Crystal & Symmetry & System & lab value & Theory & Remark & Computed Eg [eV] \\
\hline
AgCu & R-3m & uniaxial strain ε = -0.75% along [0001] & - & vdW-DF-cx & - & 0.00 \\
GaS & P-3m1 & - & GaS (beta polytype, hexagonal, P63/mmc): band gap 2.59 eV (77 K) & HSE06+D3 & - & 2.55 \\
Pb2Sn2STe3 & Pmmm & - & - & HSEsol & - & 0.00 \\
nickel diselenide (NiSe2) & Pbca & - & - & r2SCAN+rVV10 & - & 0.00 \\
Mg3SnSSe3 & Cm & - & - & hybrid DFT (HSE06) & - & 1.38 \\
Ag3SeO3F3 & R3 & - & - & hybrid DFT (HSE06) & - & 0.00 \\
silver metasilicate (Ag2SiO3) & P2_12_12_1 & under biaxial strain of +1.5% in the (001) plane, other dimensions fixed & - & B3LYP & - & 2.43 \\
KCO2H & Cmcm & under biaxial strain of +2% in the (100) plane, other dimensions fixed & - & r2SCANh & - & 5.82 \\
LiInPb2O6 & P-31m & - & - & LAK & - & 0.25 \\
CsYbSe2 & P6_3/mmc & - & - & mTASK & 4f levels left out & 3.70 \\
YMn3Al3GaO12 & R-3 & spins up-up-down & - & hybrid DFT (HSE06) & - & 4.48 \\
Mg2SnSiN4 & I-42m & [001] axis strained by +1%, remaining dimensions unchanged & - & hybrid DFT (HSE06) & - & 2.67 \\
HgCd4Se2Te3 & R3m & - & - & DFT (PBEsol) & - & 0.00 \\
ScRh5Sb & P4/mmm & in the ScPd5Sb lattice & - & MS-PBEl & - & 0.00 \\
Cr4SiN3 & P6_3/mmc & - & - & hybrid DFT (HSE06) & not the ground state & 0.00 \\
Ba2NiAg3Si2 & P3m1 & pressure: 2 GPa & - & HSEsol+SOC & - & 0.00 \\
Rh2Pd3 & R-3m & +1.6% uniaxial strain along [1-100], other dimensions held & - & TPSS & - & 0.00 \\
PbMgSe2 & Pmmn & +3% shear strain between [010] and [100] & - & DFT (LDA) & - & 0.78 \\
Nb5Ta & P-62m & on the lattice of Hf5Ta & - & HSE12s+SOC & - & 0.00 \\
Bi2RuAlO6 & R-3 & - & - & hybrid DFT (HSE06) & - & 0.00 \\
CsRbNaAs & P63mc & at 4 GPa & - & DD-r2SCANH & - & 1.61 \\
Hf2Pt2Se5Te3 & Pm & - & - & hybrid DFT (HSE06) & - & 0.00 \\
NaPb2F5 & I4/mmm & - & - & DFT (LDA) & - & 3.92 \\
La3RhTe2 & I4/mmm & on the lattice of La3RhSe2 & - & hybrid DFT (HSE06) & - & 0.00 \\
Ti3Cu2In3 & P-62m & under biaxial strain of +1.6% in the (0001) plane, other dimensions fixed & - & hybrid DFT (HSE06) & - & 0.00 \\
BaLiPt & P4/nmm & - & - & WC & - & 0.00 \\
wurtzite MgTe & P63mc & -3% uniaxial strain along [11-20] & unstrained MgTe (β, wurtzite, P63mc): band gap 3.49 eV (direct) & r2SCAN+D3(BJ) & - & 3.09 \\
MgPtGa & P-6m2 & - & - & WC & - & 0.00 \\
C6H16ClN & P31c & pressure: 1 GPa & - & CAM-B3LYP & - & 10.44 \\
LaYTa2O8 & P2 & +1.2% shear strain between [010] and [001] & - & hybrid DFT (HSE06) & - & 5.60 \\
tritin tetraoxide (Sn3O4) & P2_1/c & uniaxial strain ε = +1.5% along [001] & Sn3O4 (P21/c): band gap 2.46 eV (powder, nanostructure, UV-vis diffuse reflectance) & B3LYP & - & 3.03 \\
Cu2InBSe4 & C2 & - & - & r2SCAN0 & - & 2.66 \\